Simulation summary

Cs2TlBiBr6 [C2/m] by r2SCAN -> calculated E_g^dir 3.57 eV
BiGaO3 [R3c] by r2SCAN+rVV10 -> calculated E_g^dir 3.74 eV
RbVMoCl6 [P3m1] by HSE06 -> calculated E_g^dir 2.78 eV, calculated density 2.68 g/cm³
quartz (silicon dioxide) [P3221] by r2SCAN0 -> calculated E_g^dir 9.32 eV, calculated density 2.65 g/cm³, decomposition energy (negative if stable) -397 meV per atom; vs measured: density = 2.65 g/cm³ (β-quartz (low-temperature form, trigonal), 293 K); SiO2 (P42/mnm): optical gap = 8.75 eV (single crystal, 290 K, optical absorption threshold)
Ba2SrY4O9 [R3c] by BEEF-vdW -> calculated E_g^dir 4.07 eV
Bi6Cd3Te2Cl8 [P-1], no spin by r2SCAN+rVV10 -> calculated E_g^dir 1.26 eV
Rb2LiAuI6 [I4/mmm] by HSE06 -> calculated E_g^dir 1.31 eV
SrCd2TeO6 [Pc] by HSE06 -> calculated E_g^dir 2.88 eV
Rb3P7 [P41] by HSE06 -> calculated E_g^dir 2.96 eV, calculated density 2.40 g/cm³, decomposition energy (negative if stable) 17 meV per atom
BaSrTcO4 [P4/nmm] by r2SCAN+rVV10 -> calculated E_g^dir 1.77 eV
RbKLuYO4 [Pmma] by HSE06 -> calculated E_g^dir 5.35 eV
barium diselenide [C2/c] by r2SCAN -> calculated E_g^dir 1.15 eV
SrCa2TeO6 [Pc] by HSE06 -> calculated E_g^dir 5.56 eV
lithium hexafluorotantalate [R-3] by r2SCAN0 -> calculated E_g^dir 10.05 eV, calculated density 4.69 g/cm³, decomposition energy (negative if stable) -76 meV per atom
BeSiO3 [Ama2] by r2SCAN0 -> calculated E_g^dir 8.09 eV, calculated density 2.36 g/cm³, decomposition energy (negative if stable) 127 meV per atom
Ac2ThSnSe3 [Cc] by HSE06 -> calculated E_g^dir 0.61 eV
Pb8Te7I2 [C2/m] by HSE06 -> calculated E_g^dir 1.40 eV
cubic Rb2AgSbCl6 by r2SCAN -> calculated E_g^dir 2.68 eV
KBaBiF6 [P3] by HSE06 -> calculated E_g^dir 7.01 eV, calculated density 5.42 g/cm³, decomposition energy (negative if stable) 3 meV per atom
BaAlO(BO3) [Pnma] by r2SCAN -> calculated E_g^dir 4.67 eV
GdSiTe3 [C2/m] by r2SCAN+rVV10 -> calculated E_g^dir 1.22 eV
Cs2NaAcI6 [Pmc21] by r2SCAN+rVV10 -> calculated E_g^dir 3.01 eV
SrLa6Zr6F44 [R3] by PBE0 -> calculated E_g^dir 9.43 eV, calculated density 3.39 g/cm³
C6S8 [P-1] by r2SCAN+D4 -> calculated E_g^dir 0.47 eV
chalcopyrite copper aluminium diselenide [I-42d] by HSE06 -> calculated E_g^dir 2.30 eV; vs measured: band gap = 2.67 eV (direct)
YSiTe3 [P21/c] by r2SCAN -> calculated E_g^dir 1.66 eV
SrLuAlO4 [I4mm] by HSE06 -> calculated E_g^dir 5.85 eV
CuHgSeI [P2/m] by HSE06+D3 -> calculated E_g^dir 1.76 eV, calculated density 7.30 g/cm³, decomposition energy (negative if stable) 14 meV per atom
Na2LiN [Fm-3m] by HSE06 -> calculated E_g^dir 1.23 eV
BiTeI [P3m1] by HSE06 -> calculated E_g^dir 1.87 eV; vs measured: BiTeI (P-3m1): band gap = 0.38 eV
K2LiLuP2 [Ibam] by r2SCANh -> calculated E_g^dir 2.31 eV, calculated density 3.32 g/cm³
double perovskite cesium silver indium bromide [Fm-3m] by HSE06 -> calculated E_g^dir 1.18 eV; vs measured: optical gap = 2.36 eV (powder, diffuse reflectance)